K2YScTe4 in P2/m, No. 10 by rSCAN -> calculated band gap 1.31 eV
CaFeCoSi2 in I-4m2 by HSE06 -> calculated band gap 0.00 eV
In2Al3As2Sb3 in R3m, No. 160, -4.5% biaxial strain in the (0001) plane by evGW@r2SCAN -> calculated band gap 1.29 eV
YZn2Si2 in C2/m, No. 12 by HSE03 -> calculated band gap 0.00 eV
BeAu2SiTe4 in I-4 by r²SCAN -> calculated band gap 0.56 eV
Rb2MgHgF6 in Fm-3m, No. 225 by WC -> calculated band gap 3.37 eV
Ir2SbAsTe2 in Pm, No. 6 by HISS (remark: doubtful) -> calculated band gap 0.75 eV
Mo2TiS3Se3 in R3, on the lattice of Zr2TiS3Se3 by HSE06 -> calculated band gap 0.00 eV
Ir2GeSb in Pmc21, No. 26 by HISS+SOC -> calculated band gap 0.00 eV
MgZnSe2 in P3m1, No. 156, at 3 GPa by PBE0 -> calculated band gap 3.56 eV
Cu2Al2S3O in Pm by DSH -> calculated band gap 2.29 eV
gamma-Sr2GeSe4 by LDA -> calculated band gap 1.70 eV [lab value: band gap = 2.0 eV (optical)]
Ti2Pt2S3Se5 in Pm, +2.25% uniaxial strain along [001], other dimensions held by PBEsol+DMFT -> calculated band gap 0.00 eV
PtCu2Al in Pmm2, No. 25 by SCAN+rVV10 -> calculated band gap 0.00 eV
TiPdZn2 in Imm2, No. 44 by AM05 -> calculated band gap 0.00 eV
FeMn2CoAl2 in I4/mmm, No. 139 by HSEsol -> calculated band gap 0.00 eV
Sn2AsS in R-3m, No. 166, -3.6% uniaxial strain along [11-20] by HISS -> calculated band gap 0.00 eV
Nb2Pt3 in I4/mmm by r2SCAN+SOC -> calculated band gap 0.00 eV
Li4TiSnO6 in C2/m, No. 12 by HSE06 -> calculated band gap 4.22 eV
Ga5In3P8 in P3m1, No. 156 by r2SCAN+rVV10 -> calculated band gap 1.04 eV
Sn2Pb3SeTe4 in R3m, No. 160 by B3LYP -> calculated band gap 1.21 eV
γ-MgH2 in Pbcn, started as Pca21 by SCAN -> calculated band gap 4.27 eV
Ba2Zn in Amm2, No. 38, on the lattice of Ba2Au by PBEsol -> calculated band gap 0.00 eV
orthorhombic zinc germanium nitride, +2.25% biaxial strain in the (001) plane, other dimensions held by r²SCAN -> calculated band gap 2.06 eV [lab value: unstrained ZnGeN2 (Pna21): band gap = 3.3 eV (approximate value)]